DFT results

TM gives monoclinic ZrO2 in P21/c a calculated widest DOS gap near the Fermi level E$_F$ of 3.689 eV and a calculated energy of the lowest unoccupied state relative to the highest occupied state of 3.689 eV. In experiments on it, the band gap is 5.5 eV.
HSE06 gives a (10-10) film of Sc3Ru2NiSn3 (about 13 Å thick (on the ordered crystal's own axes), with Lu for the outermost Sc) a calculated E$_{gap}$ of 0.0 eV.
PBEsol predicts that Ti3HfCN3 in Amm2 has a density of states N(E) averaged over approximately E$_F$ ± 0.4 eV of 0.357 states/eV per atom, an arithmetic mean of the Voigt and Reuss shear moduli of 192.7 GPa, a Young's modulus E in the Hill approximation of 470.4 GPa and a Poisson's ratio (Hill) of 0.220.
HSE06 gives a neutral Sn vacancy (site 2 of 2) in CaSn3Se4 in Cmmm (32-atom cell) a calculated widest DOS gap near the Fermi level E$_F$ of 0.353 eV and a calculated energy of the lowest unoccupied state relative to the highest occupied state of 0.000 eV.
HISS gives Ti$_\text{Sc}$ (site 1 of 3) in monoclinic ordered Sc$_{0.375}$Ga$_{0.125}$Al$_{0.5}$N in Cm (1 of 6 replaced) a calculated energy of the lowest unoccupied state relative to the highest occupied state of 2.922 eV, a total spin moment m$_s$ of the cell of 1 μ_B and a maximum spin magnetic moment on a single atom of 0.744 μ_B.
r²SCAN gives Br$_\text{S}$ (site 6 of 7) in monoclinic Ag$_4$CdGe$_2$S$_7$ in Cc (1 of 14 replaced) a substitution energy E$_{sub}$ of 0.4 eV.
HSE06 gives monoclinic GaNi$_4$Sc$_4$Si$_3$ in P2/m a density of states N(E) averaged over approximately E$_F$ ± 0.4 eV of 0.501 states/eV per atom and a mixing energy relative to ScNiGa and ScNiSi in the Imma structure of 4.658 meV atom⁻¹.
PBEsol predicts that orthorhombic Fe$_3$Mo$_4$ in Cmmm (remark: doubtful) has a cell parameter a of 4.704 angstrom, a b of 8.152 angstrom and a lattice parameter c of 4.782 angstrom.
r²SCAN gives trigonal Ag$_4$CuIn(11-20) surface in P3m1 (slab thickness = 5.9 Å) a vacuum work function of 4.3 eV.
PBEsol predicts that V$_\text{In}^{0}$ in orthorhombic In$_2$STe$_2$ in Fdd2 (30 atoms per supercell, pure elements as reference) has a formation energy E$_f$ of 2.0 eV.
HSE06 gives rhombohedral O$_6$Pb$_3$Sn in R-3 an average volume per atom of 14 Å3/atom.
PBEsol predicts that the (001) surface of YRuSn2 in Cmcm (11.0 Å film) has a vacuum work function of 4.1 eV.
r²SCAN predicts that WC-type hafnium monosulfide(11-20) surface (slab thickness = 6.7 Å) has a vacuum work function of 3.5 eV.
r²SCAN predicts that monoclinic CoNiPt$_2$Zr$_4$ in Pm has a shear sound speed (polycrystalline) of 2.039 km/s and a Debye temperature from elastic wave velocities of 262.3 K.
mBEEF predicts that Ni$_\text{Sc}$ in rock-salt scandium monosulphide (1 of 16 replaced) (remark: doubtful: it includes the strain energy of another functional's geometry) has a substitution energy E$_{sub}$ of 1.6 eV.
r²SCAN predicts that the (10-11) surface of Y2Ni2Se in R-3m (13.4 Å film) has a mean nearest-neighbour distance of 2.616 angstrom, a separation of the film's two opposite outermost atomic planes of 12.32 angstrom and a shortest interatomic distance d$_{min}$ of 2.257 angstrom.
mBEEF gives tetragonal CaIr$_3$Ti$_2$(101) surface in P4/mmm (slab thickness = 8.7 Å) a density of states N(E) averaged over approximately E$_F$ ± 0.2 eV of 0.554 states/eV per atom.
HSE06 predicts that the (10-10) surface of Rh2NiIn3 in P-3m1 (3.9 Å film) (remark: doubtful: it includes the strain energy of another functional's geometry) has a specific surface energy of 1.3 J/m2.
HSE06 gives monoclinic LaRuSi$_2$(010) surface in P2$_1$/m (slab thickness = 4.1 Å) a vacuum work function of 3.4 eV.
HSE12s predicts that Sc3Au2Ga4 in C2/m has a calculated E$_{gap}$ of 0.0 eV.
r²SCAN gives triclinic Ir$_2$RhS$_8$ in P-1 a density of states N(E) averaged over approximately E$_F$ ± 0.4 eV of 0.319 states/eV per atom and a mixing energy relative to Ir$_3$S$_8$ and Rh$_3$S$_8$ in the R-3 structure of 3.254 meV atom⁻¹.
HSE06 gives orthorhombic GaIn$_6$Mg$_5$(001) surface in Immm (slab thickness = 20.2 Å) a calculated E$_{gap}$ of 0.0 eV.
r²SCAN gives N$_\text{C}$ (5-fold site) in calcium dicarbide-III in C2/m (1 of 16 replaced) a substitution energy E$_{sub}$ of -1.2 eV.
r²SCAN predicts that Sr3PbCu2O6 in C2 has a formation enthalpy of -2.0 eV per atom.